DFT results

orthorhombic CsPbBr3 (Pnma) by PET-OMAD-S+D3(BJ) (machine-learned potential) -> volume 34.3 Å³ per atom [measured: volume = 39.66 Å³/atom (293 K, diffraction)]
TaPd (P4/nmm), -0.8% uniaxial strain along [100] by DFT-PBEsol -> lowest optical phonon at the zone centre (negative if imaginary) 133.4 cm⁻¹
Sr2MgBN3 (P4/mmm, No. 123) by DFT-r2SCAN -> hole mass (harmonic mean over directions) 0.891 m_e
Si4GeSn3 (Cm) by DFT-HSE06 (remark: doubtful) -> theoretical band gap 0.30 eV
Ba2SeTe (P4/mmm) by DFT-HSE06 -> theoretical smallest direct gap 2.503 eV, energy relative to the R-3m structure 23.68 meV/atom
K4HClBr2 (P2/m, No. 10), (001) in-plane biaxial strain of +2.25%, no out-of-plane cell relaxation by DFT-HSE06 -> theoretical smallest direct gap 4.875 eV
NaPtPS2O2 (Ima2, No. 46) by DFT-HSE06 (remark: doubtful: it includes the strain energy of another functional's geometry) -> energy of formation -1.19 eV per atom
MgLaZn2In (I-4m2) by PET-OMat-S (machine-learned potential) -> bulk modulus 54 GPa